DFT results

rhombohedral AsGeSi4 [R-3m] by r²SCAN+D4 -> mean atomic volume 21.3 Å³/atom
tetradymite-type Sb2Te2Se [R-3m] by rev-vdW-DF2 -> mean atomic volume 30.9 Å³/atom; vs lab value: volume = 30.32 Å³/atom (302 K, diffraction)
rhombohedral BaLa2O4 [R-3m] by r²SCAN+rVV10 -> mean atomic volume 17.6 Å³/atom
CuIn27As27I [R3] by HSEsol -> mean atomic volume 27.7 Å³/atom